Task: estimate the HSE result for ordered BaSn0.5Ge0.5 (space group Amm2) (+0.75% biaxial strain in the (001) plane).
Answer: density of electronic states g(E) within roughly 0.2 eV on either side of the Fermi level 0.262 states/eV per atom, Fermi velocity averaged over the Fermi surface 3.125 10⁵ m/s, E_strain 0.791 meV atom⁻¹ and average in-plane stress (σxx + σyy)/2 (tensile > 0) 0.424 GPa

Q: What does r²SCAN give for BaSrAl2Ga2O8 (space group P-3) (+1% biaxial strain in the (0001) plane)?
A: The cell parameter a is 5.377 Å, the lattice parameter c is 7.954 Å, the ρ is 4.556 g/cm^3, the mean nearest-neighbour distance is 1.914 Å, the shortest bond length from O to its first coordination sphere is 1.740 Å and the maximum distance from O to its first-shell neighbors is 1.850 Å.

Task: estimate the GGA-PBEsol result for Mg3ZnO4 (space group C2/m) (at 1.5 GPa).
Answer: volume 9.3 Å³ per atom

Q: What does rMGGAC give for CuAu-ordered AgInSe2 (space group P-4m2)?
A: The direction-averaged hole mass mh (harmonic mean) is 0.347 mₑ.

Q: What does HSE give for Ta2Co (space group I4/mcm) (remark: without LO-TO splitting)?
A: The highest optical phonon frequency at Γ is 327 cm-1.

Task: estimate the HSEsol result for Al3B2P3As2 (space group R3m) (-0.75% biaxial strain in the (0001) plane).
Answer: volume 17.2 Å³ per atom

Task: estimate the r²SCAN+rVV10 result for SnSe (tin selenide) (space group P63mc) (on the lattice of GeSe).
Answer: mean nearest-neighbour distance 2.653 Å and average distance from the Sn site to its 3 nearest neighbors 2.653 Å

Q: What does GGA-PBEsol give for Li2AgPS4 (space group I-42m) (remark: without LO-TO splitting)?
A: The highest optical phonon frequency at Γ is 523 cm-1.

Q: What does r²SCAN+D3(BJ) give for SeOF2 (seleninyl fluoride) (space group Pca21) (remark: doubtful: two programs disagree under rVV10)?
A: The cell parameter a is 5.536 Å.
Measurements on it find a = 5.65, b = 7.46, c = 6.24 Å (diffraction, on the paper's own axes).

Task: estimate the PET-OMAD-S+D3(BJ) (machine-learned potential) result for cuprite cuprous oxide (+2% biaxial strain in the (110) plane).
Answer: volume 12.2 Å³ per atom
Experimentally, unstrained Cu2O (Pn-3m) has a volume of 12.96 Å³/atom (diffraction).

Task: estimate the GGA-PBEsol result for Na2CaGeCl6 (space group R3).
Answer: Debye temperature (elastic) 239.1 K

Q: What does GGA-PBEsol give for NiCu3Al2 (space group Cmmm)?
A: The volume is 12.0 Å³ per atom.

Q: What does LDA give for Co2AuSn2 (space group P3m1) (at 3 GPa)?
A: The calculated band gap is 0.00 eV.

Q: What does HSE give for Sc2ZnSb (space group Amm2) (on the lattice of Y2ZnSb)?
A: The density of electronic states g(E) within roughly 0.2 eV on either side of the Fermi level is 0.591 states/eV per atom and the Fermi velocity averaged over the Fermi surface is 3.847 10⁵ m/s.

Q: What does HSE12 give for ScCu2Ga (space group P4/mmm)?
A: The Debye temperature (elastic) is 257.9 K.

Q: What does N12 give for RuPtZnAl (space group F-43m)?
A: The C44 is 102.2 GPa, the isotropic Poisson ratio (VRH) is 0.302, the longitudinal wave velocity of the polycrystalline aggregate is 5.242 km s⁻¹, the aggregate shear-wave velocity VS is 2.792 km s⁻¹ and the Debye temperature (elastic) is 389.6 K.